| crystal | symmetry | case | experiment | theory | remark | result |
|---|---|---|---|---|---|---|
| Cs2TeF4Cl2 | I4/mmm | - | - | DFT (PBEsol) | - | lowest optical phonon at the zone centre (negative if imaginary) 17.11 cm⁻¹; mean electronic relative permittivity 2.407; long-wavelength refractive index (mean over directions) 1.552; birefringence (extraordinary less ordinary index) 0.151 |
| Al2 B2 Mg1 O7 | R32 | - | - | PET-MAD-S 1.6 (machine-learned potential) | - | volume 12 Å³ per atom |
| Ti6PdPt | Pm-3 | +1.5% biaxial strain in the (110) plane | - | DFT (PBEsol) | - | density of states within about 0.2 eV of the Fermi level 1.282 states/eV per atom; energy relative to the unstrained cell 4.517 meV/atom; mean in-plane stress, positive in tension 3.068 GPa |
| IrO2 | P42/mnm | - | volume 10.68 Å³/atom (diffraction) | DFT-LDA | - | volume 10 Å³ per atom |
| Cu2 Nb1 | I4/mmm | - | - | BEEF-vdW | - | elastic Debye temperature 333.3 K |
| Au1 Ni2 Sn1 | I4/mmm | - | - | DFT (PBEsol) | - | density of states within about 0.4 eV of the Fermi level 0.570 states/eV per atom; shear modulus (Hill average) 43.35 GPa; Young's modulus (Hill average) 120.0 GPa; elastic constant C11 193.1 GPa; elastic constant C12 165.3 GPa; elastic constant C13 157.3 GPa |
| ordered In1.5Al0.5O3 | R-3 | - | - | r2SCAN meta-GGA | doubtful | hole mass (harmonic mean over directions) 4.058 m_e |
| ordered Hf0.25Ti0.75O2 | C222 | - | - | ωB97X | - | calculated band gap 8.8 eV |
| Sn1 Ti2 | P-62m | - | - | r2SCAN meta-GGA | - | resistivity times mean free path, ρλ (along c) 23.38 10⁻¹⁶ Ω m² |
| Nb2InC | R-3m | - | - | DFT-LDA | - | volume 15 Å³ per atom |
| Ni1 Si1 Ta1 | F-43m | +2% (001) biaxial strain, out-of-plane dimension fixed | - | DFT (PBEsol) | - | resistivity times mean free path, ρλ (in the basal plane) 9.439 10⁻¹⁶ Ω m²; resistivity times mean free path, ρλ (along c) 9.360 10⁻¹⁶ Ω m²; energy relative to the unstrained cell 15.78 meV/atom; mean in-plane stress, positive in tension 8.175 GPa |
| Al2 N1 P1 | P3m1 | ε_biax = -0.5% in the (0001) plane | - | r2SCAN meta-GGA | - | volume 15 Å³ per atom |
| ordered AgInSe0.5S1.5 | C2 | ε_biax = +1.5% in the (001) plane | - | HSE06 hybrid DFT | - | calculated smallest direct gap 1.357 eV; energy relative to the unstrained cell 2.274 meV/atom; mean in-plane stress, positive in tension 0.944 GPa |
| ZnWS4 | C2/c | - | - | r2SCAN+rVV10 | - | lowest optical phonon at the zone centre (negative if imaginary) 13.94 cm⁻¹ |
| Ba1 Hf3 O8 Sr1 | Cm | - | - | MACE-MPA-0 (machine-learned potential) | - | energy of formation -3.5 eV per atom |
| beta-SrSi2 | I41/amd | - | volume 22.63 Å³/atom (diffraction) | DFT (PBEsol) | - | volume 22 Å³ per atom |
| Al1 F4 Li1 | Cmmm | - | - | DFT (PBEsol) | - | volume 10 Å³ per atom |
| CdZn6S7 | R3m | +1.8% shear strain between [11-20] and [0001] | - | HSE06 hybrid DFT | - | lowest optical phonon at the zone centre (negative if imaginary) 32.38 cm⁻¹ |
| B2 IrAl | - | -2.25% [001] uniaxial strain | - | PET-OMat-S (machine-learned potential) | - | energy relative to the unstrained cell 5.302 meV/atom; uniaxial stress, positive in tension -6.102 GPa |
| Ba1 F6 Si1 | R-3m | +3% [0001] uniaxial strain | unstrained Ba1 F6 Si1 (R-3m): volume 13.08 Å³/atom (diffraction) | DFT (PBEsol) | - | volume 13 Å³ per atom |
| Al5 In1 Sb6 | C222 | - | - | PET-OMat-S+D3(BJ) (machine-learned potential) | - | volume 30 Å³ per atom |
| monoclinic BaPbO3 | C2/m | on the lattice of SrPbO3 | - | r2SCAN meta-GGA | - | static permittivity 13 |
| K2PtS2 | Immm | +1% biaxial strain in the (010) plane | - | PET-OMat-S (machine-learned potential) | - | energy relative to the unstrained cell 1.422 meV/atom; mean in-plane stress, positive in tension 0.885 GPa |
| ordered HgS0.375Se0.625 | R3m | - | - | Stillinger-Weber (force field) | - | elastic constant C44 18.57 GPa; Poisson's ratio (Hill average) 0.340; longitudinal speed of sound in a polycrystal 3.243 km/s; transverse speed of sound in a polycrystal 1.598 km/s; elastic Debye temperature 178.2 K |